Simulation summary

With AM05, we obtain for rhombohedral CuCPS in R3m (remark: without LO-TO splitting) a maximum zone-center phonon frequency (no LO-TO splitting) of 1466 cm⁻¹.

Calculations on tetragonal Cd2AlO4 in I4/mmm with SevenNet-l3i5 (machine-learned potential) (remark: without LO-TO splitting) yield a maximum zone-center phonon frequency (no LO-TO splitting) of 707 cm⁻¹.

Calculations on cubic Sc2GeSe4 in Fd-3m with GAM (remark: without LO-TO splitting) yield a maximum zone-center phonon frequency (no LO-TO splitting) of 251 cm⁻¹.

With r²SCAN, we obtain for tetragonal CsO2 in I4/mmm (+2.4% equibiaxial strain in (001)) (remark: without LO-TO splitting) a maximum zone-center phonon frequency (no LO-TO splitting) of 1194 cm⁻¹. In experiments on unstrained CsO2 (I4/mmm), the highest zone-centre phonon is 1136 cm⁻¹ (single crystal, Raman).

With GGA-PBEsol, we obtain for tetragonal Hg2ZnSTe2 in I-4m2 (remark: without LO-TO splitting) a maximum zone-center phonon frequency (no LO-TO splitting) of 226 cm⁻¹.

With GGA-PBEsol, we obtain for tetragonal CoCuO4 in I4_1md (remark: without LO-TO splitting) a maximum zone-center phonon frequency (no LO-TO splitting) of 706 cm⁻¹.

With SevenNet-l3i5+D3(BJ) (machine-learned potential), we obtain for trigonal HfSn4Se10 in P-3m1 (remark: without LO-TO splitting) a maximum zone-center phonon frequency (no LO-TO splitting) of 226 cm⁻¹.

With GGA-PBEsol, we obtain for CsAgCdS2 in I-4m2 (remark: without LO-TO splitting) a maximum zone-center phonon frequency (no LO-TO splitting) of 254 cm⁻¹.